Calculated properties

## AgMg2InTe4 (I-42m)
r²SCAN+rVV10 and r²SCAN results
elastic tensor component C11: 52.0 GPa
elastic tensor component C12: 36.5 GPa
elastic tensor component C13: 35.9 GPa
elastic tensor component C33: 50.2 GPa
elastic tensor component C44: 18.3 GPa
elastic tensor component C66: 18.8 GPa

## C10H10LiNO3 (C2)
r²SCAN+rVV10 and r²SCAN results
elastic tensor component C46: 1.2 GPa

## bulk Janus 3R-MoSeS
r²SCAN+rVV10 and r²SCAN results
elastic tensor component C11: 209 GPa
elastic tensor component C12: 53.6 GPa
elastic tensor component C13: 14.3 GPa
elastic tensor component C33: 45.3 GPa
elastic tensor component C44: 15.1 GPa
elastic tensor component C14: 3.6 GPa

## Ag2CdSiTe2Se2 (Fmm2)
r²SCAN+rVV10 and r²SCAN results
elastic tensor component C11: 70.7 GPa
elastic tensor component C12: 35.1 GPa
elastic tensor component C13: 44.6 GPa
elastic tensor component C22: 82.0 GPa
elastic tensor component C23: 46.5 GPa
elastic tensor component C33: 62.8 GPa

## CuFe2InSe4 (I-42m)
r²SCAN+U and PBEsol+U results
elastic tensor component C11: 72.9 GPa
elastic tensor component C12: 53.4 GPa
elastic tensor component C13: 51.1 GPa
elastic tensor component C33: 81.8 GPa
elastic tensor component C44: 31.5 GPa
elastic tensor component C66: 29.6 GPa

## zinc-blende BP (F-43m)
DFT (r2SCAN) results
elastic tensor component C11: 361 GPa
elastic tensor component C12: 74.0 GPa
elastic tensor component C44: 197 GPa
observed: C11 = 315 GPa (zincblende), C12 = 100 GPa (zincblende, 298 K, Brillouin scattering), C44 = 160 GPa (zincblende, 298 K, Brillouin scattering)

## Ag2HgSiTe3Se (Cm)
r²SCAN+rVV10 and r²SCAN results
elastic tensor component C11: 44.6 GPa
elastic tensor component C12: 30.0 GPa
elastic tensor component C13: 36.3 GPa
elastic tensor component C22: 61.7 GPa
elastic tensor component C23: 30.4 GPa
elastic tensor component C33: 45.7 GPa

## Cu2Ga2TeS3 (C2)
DFT (r2SCAN) results
elastic tensor component C44: 47.5 GPa
elastic tensor component C55: 32.0 GPa
elastic tensor component C66: 48.4 GPa
elastic tensor component C15: -13.3 GPa
elastic tensor component C25: 0.6 GPa
elastic tensor component C35: 13.7 GPa

## CoMnCr2O6 (R3)
r²SCAN+U and HSE06 results
elastic tensor component C11: 371 GPa
elastic tensor component C12: 156 GPa
elastic tensor component C13: 148 GPa
elastic tensor component C33: 331 GPa
elastic tensor component C44: 117 GPa
elastic tensor component C14: -2.8 GPa

## SiAs4Se8 (F-43m)
r²SCAN+rVV10 and r²SCAN results
elastic tensor component C11: 47.4 GPa
elastic tensor component C12: 37.8 GPa
elastic tensor component C44: 10.9 GPa

## YInSeS (P-6m2)
r²SCAN+rVV10 and r²SCAN results
elastic tensor component C11: 78.5 GPa
elastic tensor component C12: 27.7 GPa
elastic tensor component C13: 27.8 GPa
elastic tensor component C33: 88.5 GPa
elastic tensor component C44: 23.0 GPa

## ThRhSb (F-43m)
r²SCAN+rVV10 and r²SCAN results
elastic tensor component C11: 217 GPa
elastic tensor component C12: 78.1 GPa
elastic tensor component C44: 37.8 GPa

## BaGaAlO4 (C2)
DFT (r2SCAN) results
elastic tensor component C11: 123 GPa
elastic tensor component C12: 63.9 GPa
elastic tensor component C13: 49.7 GPa
elastic tensor component C22: 118 GPa
elastic tensor component C23: 49.8 GPa
elastic tensor component C33: 138 GPa

## C2H2O4Pb (P212121)
r²SCAN+rVV10 and r²SCAN results
elastic tensor component C11: 64.8 GPa
elastic tensor component C12: 33.3 GPa
elastic tensor component C13: 28.5 GPa
elastic tensor component C22: 55.2 GPa
elastic tensor component C23: 35.9 GPa
elastic tensor component C33: 54.0 GPa

## Ag2HgSiTeS3 (Cm)
r²SCAN+rVV10 and r²SCAN results
elastic tensor component C46: -0.8 GPa

## MgW2O6 (Pmn21)
r²SCAN+U and HSE06 results
elastic tensor component C11: 395 GPa
elastic tensor component C12: 48.7 GPa
elastic tensor component C13: 53.1 GPa
elastic tensor component C22: 222 GPa
elastic tensor component C23: 119 GPa
elastic tensor component C33: 224 GPa

## wurtzite BeO (P63mc)
DFT (r2SCAN) results
elastic tensor component C11: 463 GPa
elastic tensor component C12: 126 GPa
elastic tensor component C13: 87.9 GPa
elastic tensor component C33: 502 GPa
elastic tensor component C44: 149 GPa
observed: C11 = 460.6 GPa (single crystal, 300 K), C12 = 126.5 GPa (single crystal, 300 K), C13 = 88.48 GPa (single crystal), C33 = 494 GPa (bromellite, 298 K), C44 = 147.7 GPa (wurtzite, 298 K, ultrasonic)

## BeCdSn2P4 (I-4)
DFT (r2SCAN) results
elastic tensor component C16: 0.1 GPa

## MgBeSn2P4 (I-4)
DFT (r2SCAN) results
elastic tensor component C16: -0.8 GPa

## TiV3O8 (Cc)
r²SCAN+U and HSE06 results
elastic tensor component C11: 278 GPa
elastic tensor component C12: 112 GPa
elastic tensor component C13: 132 GPa
elastic tensor component C22: 246 GPa
elastic tensor component C23: 120 GPa
elastic tensor component C33: 289 GPa

## ramanite-(Rb) (RbB5O6(OH)4·2H2O)
r²SCAN+rVV10 and r²SCAN results
elastic tensor component C44: 10.1 GPa
elastic tensor component C55: 2.6 GPa
elastic tensor component C66: 5.1 GPa

## Mg2CdZn2Se5 (Imm2)
r²SCAN+rVV10 and r²SCAN results
elastic tensor component C11: 90.7 GPa
elastic tensor component C12: 31.0 GPa
elastic tensor component C13: 49.3 GPa
elastic tensor component C22: 91.0 GPa
elastic tensor component C23: 50.1 GPa
elastic tensor component C33: 76.0 GPa

## Sr2MgBiP (Cmc21)
r²SCAN+rVV10 and r²SCAN results
elastic tensor component C44: 23.9 GPa
elastic tensor component C55: 30.3 GPa
elastic tensor component C66: 25.6 GPa

## SrCaZnP2 (Cmc21)
DFT (r2SCAN) results
elastic tensor component C44: 25.8 GPa
elastic tensor component C55: 37.3 GPa
elastic tensor component C66: 37.2 GPa

## Tl2ZnI4 (P21)
r²SCAN+rVV10 and r²SCAN results
elastic tensor component C11: 24.6 GPa
elastic tensor component C12: 10.3 GPa
elastic tensor component C13: 12.4 GPa
elastic tensor component C22: 24.5 GPa
elastic tensor component C23: 10.6 GPa
elastic tensor component C33: 23.6 GPa

## SrPdTeO6 (P312)
DFT (r2SCAN) results
elastic tensor component C11: 221 GPa
elastic tensor component C12: 107 GPa
elastic tensor component C13: 61.9 GPa
elastic tensor component C33: 117 GPa
elastic tensor component C44: 44.0 GPa
elastic tensor component C15: -14.2 GPa

## Ca2ZnAsP (Cmc21)
DFT (r2SCAN) results
elastic tensor component C11: 134 GPa
elastic tensor component C12: 35.3 GPa
elastic tensor component C13: 32.3 GPa
elastic tensor component C22: 96.1 GPa
elastic tensor component C23: 35.4 GPa
elastic tensor component C33: 79.8 GPa

## AgBO2 (Cc)
DFT (r2SCAN) results
elastic tensor component C44: 13.7 GPa
elastic tensor component C55: 14.0 GPa
elastic tensor component C66: 7.5 GPa
elastic tensor component C15: 3.7 GPa
elastic tensor component C25: -6.6 GPa
elastic tensor component C35: -12.0 GPa

## K2NiF4-type SrLaCoO4 (I4mm)
r²SCAN+U results
elastic tensor component C11: 325 GPa
elastic tensor component C12: 63.5 GPa
elastic tensor component C13: 97.2 GPa
elastic tensor component C33: 293 GPa
elastic tensor component C44: 80.0 GPa
elastic tensor component C66: 84.1 GPa

## Ga3AlN4 (Pm)
DFT (r2SCAN) results
elastic tensor component C46: 0.6 GPa

## SrCaAuBi (F-43m)
r²SCAN+rVV10 and r²SCAN results
elastic tensor component C11: 93.2 GPa
elastic tensor component C12: 20.0 GPa
elastic tensor component C44: 15.5 GPa

## In2Te2Se (Cc)
r²SCAN+rVV10 and r²SCAN results
elastic tensor component C11: 51.7 GPa
elastic tensor component C12: 17.1 GPa
elastic tensor component C13: 10.8 GPa
elastic tensor component C22: 41.7 GPa
elastic tensor component C23: 7.1 GPa
elastic tensor component C33: 53.4 GPa